RPBE run on manganese phosphorus triselenide (space group R3̄, No. 148) (remark: it relaxed far from the starting structure) finished: lattice parameter along the a axis = 6.487 angstrom, unit-cell edge length c = 26.130 angstrom; vs lab value: a = 6.387, c = 19.996 Å (rhombohedral layered van der Waals, hexagonal setting, diffraction)
r²SCANh run on huntite-type gadolinium iron borate finished: lattice parameter along the a axis = 9.547 angstrom, unit-cell edge length c = 7.571 angstrom; vs lab value: a = 9.52, c = 7.544 Å (trigonal huntite type, single crystal, 293 K, hexagonal setting, single-crystal X-ray diffraction)
PBE run on thallium mercury selenide (Tl₂Hg₃Se₄) (space group C2/c, No. 15) finished: lattice parameter along the a axis = 12.615 angstrom, cell parameter along the b axis = 6.973 angstrom, unit-cell edge length c = 14.160 angstrom, β = 113.38 °
vdW-DF-cx run on spinel zinc chromite finished: lattice parameter along the a axis = 8.293 angstrom; vs lab value: a = 8.33 Å (H1_1 (spinel type), diffraction)